First-principles data

| formula | space group | system | lab value | functional | remark | result |
|---|---|---|---|---|---|---|
| AlCd2 | I4/mmm | on the lattice of AlAu2 | - | AM05 | without LO-TO splitting | maximum zone-center phonon frequency (no LO-TO splitting) 281 cm^-1 |
| monoclinic Co2 Pd1 Pt1 | P21/m | at the lattice parameters of Co2PdNi | - | r²SCAN | - | density of states within about 0.2 eV of the Fermi energy 0.812 states/eV per atom; near-E_F spin polarization -66.34 %; maximum local spin moment 1.963 μ_B |
| tetragonal Cu1 Pt1 | P4/mmm | pressure: 6 GPa | - | MEAM (force field) | - | mean atomic volume 13.1 Å³ per atom |
| trigonal C3 Ge7 Sn2 | P3m1 | - | - | MACE-MPA-0 (machine-learned potential) | - | E_f 0.50 eV per atom |
| CsCl-type nickel titanium | - | pressure: 9 GPa | TiNi (P21/m) at ambient pressure: volume 13.69 Å³/atom (diffraction) | TPSS | - | mean atomic volume 12.6 Å³ per atom |
| orthorhombic Co1 Ga4 Th1 | Cmcm | uniaxially strained by -1.5% along [001] | - | r²SCAN+SOC | - | strain energy E_s 1.448 meV atom⁻¹; uniaxial normal stress (compression negative) -1.826 GPa |
| orthorhombic Ge2 N2 O1 | Cmc21 | biaxial ε_∥ = -0.8%, (001) plane | - | PBEsol | - | theoretical energy gap 2.85 eV |
| VTa2NbSe8 | Pmmm | - | - | PBEsol | - | density of states within about 0.4 eV of the Fermi energy 0.616 states/eV per atom; near-E_F spin polarization 15.07 % |
| trigonal C4 Si3 Zr1 | P3m1 | - | - | PBEsol | - | m_e* 0.23 mₑ |
| tetragonal Ca1 O6 Sr1 Zr2 | P4mm | - | - | PBEsol | - | E_f -3.31 eV per atom |
| monoclinic Co1 Na2 O4 Sn1 | C2/m | biaxial ε_∥ = +1%, (001) plane | - | r²SCAN | - | m_e* 0.49 mₑ |
| trigonal Hf1 Pt1 S2 Se2 | P3m1 | - | - | PBE0@PBE | - | theoretical energy gap 1.64 eV |
| tetragonal Hf2 N4 Ti1 V1 | P4mm | - | - | SCAN | - | density of states within about 0.2 eV of the Fermi energy 0.491 states/eV per atom |
| trigonal Al3 As6 Ga1 In2 | P3m1 | - | - | r²SCAN | - | bulk modulus K 68 GPa |
| LaSi2 | I4/mmm | - | - | r²SCAN | - | density of states within about 0.2 eV of the Fermi energy 0.373 states/eV per atom; ⟨v_F⟩ 7.735 10⁵ m/s |
| trigonal Nb1 S3 Se1 W1 | P3m1 | ε_biax = +2% in the (0001) plane, all other strains zero | - | LDA | - | density of states within about 0.2 eV of the Fermi energy 0.471 states/eV per atom |